DFT results

DFT-r2SCAN run on ZrHfCTe [P63mc, No. 186] finished: Te 5p PDOS per atom integrated over occupied states = 4.4, occupied Te 5p band center relative to the Fermi level = -4.31 eV
DFT-r2SCAN run on ZnAcGeH [P3m1, No. 156] finished: electron band mass = 0.18 m_e
DFT-r2SCAN run on In2Sc5Si2 [Cmce, No. 64] finished: intensity reflection coefficient at 450 nm = 46 %, intensity reflection coefficient at 550 nm = 48 %, intensity reflection coefficient at 633 nm = 52 %, intensity reflection coefficient at 650 nm = 52 %
r2SCAN+rVV10 run on La2InBi4 [P-4m2] finished: real part of the relative permittivity at 633 nm = 7.6, imaginary permittivity ε″ at 633 nm = 20
DFT-r2SCAN run on MgCoRhGa [F-43m] finished: net spin moment = 0.00 Bohr magnetons per atom
DFT-r2SCAN run on Rh2TiMg2 [Cmmm, No. 65] finished: hyperbolic bandwidth = 0.00 eV, ⟨ε_2^inter⟩ (800–2500 nm) = 40
r2SCAN+rVV10 run on C9H16B10O [P-1, No. 2] finished: C 2p PDOS per atom integrated over occupied states = 2.8, VBM-referenced center of mass of the occupied C 2p partial DOS = -4.99 eV, H 1s PDOS per atom integrated over occupied states = 0.8, VBM-referenced center of mass of the occupied H 1s partial DOS = -4.36 eV, B 2p PDOS per atom integrated over occupied states = 2.1, VBM-referenced center of mass of the occupied B 2p partial DOS = -3.99 eV
r2SCAN+rVV10 shifted to the HSE06 gap run on MnMg4Te4S [I-4, No. 82] finished: direct optical absorption onset E_onset at 1 μm⁻¹ = 3.34 eV, calculated onset–gap separation (E_onset − E_gap) = 0.12 eV, direct optical absorption onset E_onset at 10 μm⁻¹ = 4.10 eV, direct contribution to the absorption coefficient at 589 nm = 0.00 per μm, ideal solar conversion efficiency of a 0.5 micron thick PV cell without phonon-assisted absorption = 2.1 %
r2SCAN+U shifted to the HSE06 gap run on Fe2BiBa3O8 [P-3m1, No. 164] finished: calculated onset–gap separation (E_onset − E_gap) = 0.25 eV, direct optical absorption onset E_onset at 10 μm⁻¹ = 1.90 eV, direct contribution to the absorption coefficient at 589 nm = 15 per μm, ideal solar conversion efficiency of a 0.5 micron thick PV cell without phonon-assisted absorption = 23.6 %
DFT-HSE06 run on GaScZn3O6 [R3m, No. 160] finished: calculated smallest direct gap = 3.41 eV, bandgap calculated with spin–orbit coupling (SOC) = 3.39 eV
r2SCAN+rVV10 run on MgC2O4·2H2O [Fddd] finished: m_h* (∥ c) = 4.8 m_e, a-axis hole effective mass = 4.9 m_e, effective mass of holes in the b direction = 26 m_e
DFT-r2SCAN run on ThBrF3 [Pnma, No. 62] finished: electron density-of-states effective mass = 5.4 m_e, effective DOS N_c (T = 300 K) = 3.2e+20 cm⁻³, gap to the next-higher conduction band = 0.00 eV, valence-band hole effective mass = 2.3 m_e, hole DOS effective mass = 4.8 m_e, effective density of states for holes at T = 300 K = 2.7e+20 cm⁻³
DFT-HSE06 run on Ca2SiTe4 [Pnma, No. 62] finished: calculated smallest direct gap = 2.20 eV, bandgap calculated with spin–orbit coupling (SOC) = 1.89 eV, calculated minimum vertical band gap in the presence of SOC = 1.92 eV
DFT-r2SCAN run on SnInF5 [Immm, No. 71] finished: V_zz(In) = -4.93 ×10²¹ V/m², η of the EFG at In = 0.75, magnitude of the In quadrupole coupling constant = 92.1 MHz, In NQR frequency ν_NQR (highest line) = 14.6 MHz, V_zz(Sn) = 8.97 ×10²¹ V/m², η of the EFG at Sn = 0.97
DFT-r2SCAN run on FeNi [Pmma] finished: net spin moment = 1.80 Bohr magnetons per atom [experiment: Fe0.5Ni0.5 (alloy, Fm-3m): saturation moment per atom 1.65 μB (magnetisation)]
DFT-r2SCAN run on MoNbAs4 [Cm, No. 8] finished: C46 = 18.2 GPa
DFT-r2SCAN run on Au4Ag4Ca3 [Immm, No. 71] finished: NN Ag–Au separation = 2.72 Å, NN Ca–Au separation = 3.14 Å
DFT-r2SCAN run on AuHf4GeN2 [P-6m2, No. 187] (remark: metallic, and in good metals electrons carry most of the heat) finished: κ_el at 300 K from the Wiedemann–Franz relation = 17 W/m-K, Pugh's ductility index (B/G) = 2.07, longitudinal sound velocity = 4.76 km/s, S-wave velocity V_S = 2.58 km/s, mean acoustic wave velocity = 2.87 km/s, T_D = 343 K, glass limit of κ_lat = 0.89 W/m-K
r2SCAN+rVV10 run on C4H13NO6P2Zn [P-1, No. 2] finished: E_f = -0.92 eV per atom
DFT-r2SCAN run on CaY5 [Cm] finished: C46 = 0.5 GPa
r2SCAN with spin–orbit coupling run on KTaOBr4 [C2] finished: valence-band spin splitting Δ_v = 32 meV, valence-band spin-splitting coefficient α = 0.41 eV Å, conduction-band spin splitting = 30 meV
DFT-r2SCAN run on AlPt3RbO8 [Cm, No. 8] finished: conduction-band effective mass at 2° from the c axis = 2.5 m_e, b-axis electron effective mass = 4.3 m_e, m_e* at 2° from the (100) plane normal = 15 m_e
DFT-r2SCAN run on HgRaF4 [C2/c, No. 15] finished: formation energy relative to the convex hull = 24 meV/atom, cohesive energy E_c = 3.73 eV per atom, ρ = 7.28 g/cc, formation energy with SOC = -2.809 eV per atom
r2SCAN+rVV10 shifted to the HSE06 gap run on C16H32In2N4 [P-1, No. 2] finished: refractive index n (λ → ∞) = 1.69, electronic contribution to the dielectric constant = 2.86, refractive index at 589 nm = 1.72, long-wavelength birefringence = 0.135, 589 nm birefringence = 0.145, Abbe's number = 35